DFT results

With r²SCAN, we obtain for 2H-YCuO2 [P63/mmc] a lattice thermal conductivity in its best direction at 300 K by the Boltzmann equation in r2SCAN of 27.86 W/(m K) and a rise in the lattice thermal conductivity in r2SCAN at 300 K with one isotope of each element of 1.67 %.
Experiment gives Cd5Te4Se (alloy, F-43m) a band gap of 1.43 eV (photoluminescence). Calculations on Cd5Te4Se [I-4] with HSE06 yield a calculated band gap of 1.52 eV.
In experiments on AuAgTe4 (P2/c), the density is 8.1 g/cm³. Calculations on sylvanite AuAgTe4 with r²SCAN+rVV10 yield a density of 7.95 g/cm³, an energy above competing phases of -19 meV/atom, a cohesive energy of 2.88 eV/atom and a states at Fermi level of 0.04 per eV per atom.
With r²SCAN+rVV10, we obtain for WKSbO6 [Ima2] a volume of 15.1 Å³/atom.
Calculations on GaSCl [Pca2_1] with r²SCAN, of the electrons alone, at long wavelengths yield a birefringence of 0.213 and a refractive index of 2.012.
Calculations on SrAlO4B [Ccc2] with PBEsol yield an energy of formation of -2.94 eV/atom.
Calculations on Be2MgP2 [P-3m1] with HSE06 yield a calculated band gap of 1.31 eV.
Calculations on tetradymite-type Sb2Te2Se (temperature: 300) with Boltzmann equation in PET-MAD, on a structure that the potential relaxed and DFT didn't yield a mean lattice thermal conductivity at 300 K by the Boltzmann equation in a learned potential of 1.66 W/(m K), a lattice thermal conductivity in its best direction at 300 K by the Boltzmann equation in a learned potential of 2.22 W/(m K), a lattice thermal conductivity in its worst direction at 300 K by the Boltzmann equation in a learned potential of 0.54 W/(m K), a ratio of the best direction's lattice thermal conductivity to the worst's at 300 K by the Boltzmann equation in a learned potential of 4.13, a mean lattice thermal conductivity with one isotope of each element at 300 K by the Boltzmann equation in a learned potential of 1.66 W/(m K) and a mean width of the phonons, as a share of their frequency, at 300 K by the Boltzmann equation in a learned potential of 5.15 %.
With an optimally tuned hybrid (PBE-based), we obtain for CdLi2I4 [I-42m] a tuned share of exact exchange at short range of 49.0 % and a spread of the Wannier function that it's tuned on of 2.37 Å².
Calculations on GaSiO3 [P-31m] with r²SCAN yield a Debye mean of the sound speeds of 4.64 km/s, a highest sound speed in any direction of 9.45 km/s, a lowest sound speed in any direction of 3.07 km/s, an acoustic impedance of a polycrystal of 33.5 MRayl and a least lattice thermal conductivity at 300 K by Cahill's model of 1.38 W/(m K).
With PBEsol, we obtain for AlNi4Y2Si3(103) surface [P-4m2] (spin-unpolarized) a surface energy of 1.84 J/m2.
With Boltzmann equation in r²SCAN, we obtain for SnLa2Te [C2/c] a mean width of the phonons, as a share of their frequency, in r2SCAN at 300 K of 0.4 %.
With r²SCAN, we obtain for the (110) surface of B2AsP [I-42d] a surface energy of 1.83 J/m2.
Calculations on Mg4Sb2O9 [P-3c1] with r²SCAN (remark: with a line 69% as strong at 230 cm⁻¹) yield a strongest Raman line between 120 and 400 cm⁻¹ of 279 cm⁻¹.
With r²SCAN, we obtain for In2PdCa [Cmcm] a phonon-limited resistivity at 300 K along the best direction in r2SCAN of 12.01 μΩ cm.
With r²SCANh, we obtain for Ta2Ba2O7 [Cmcm] a calculated band gap of 4.30 eV.
Calculations on BiNb3 [Pm-3n] with r²SCAN yield a redness a* less yellowness b* of -5.1.
Calculations on CdSb2O6 [P-31m] with r²SCAN+rVV10 yield an energy of formation of -1.60 eV/atom.
Calculations on V2SnO6 [P4_2/mnm] with HSE06 yield a calculated least direct gap of 2.63 eV.
With r²SCAN, we obtain for the (321) surface of Zr5Si3 [I4/mcm] a work function of 3.64 eV.
Calculations on Ni2Mn3O8 [R-3m] with r²SCAN+U yield a density of 5.18 g/cm³ and an energy above competing phases of 65 meV/atom.
With r²SCAN, we obtain for PdBa2Si3 [Fmmm] a bulk modulus of 62 GPa.
Calculations on ThLa2S5 [Pnma] with r²SCAN yield a net moment of 0.00 μB/atom.
With r²SCANh, we obtain for Bi2Si2O7 [C2/m] a static permittivity of 18.0.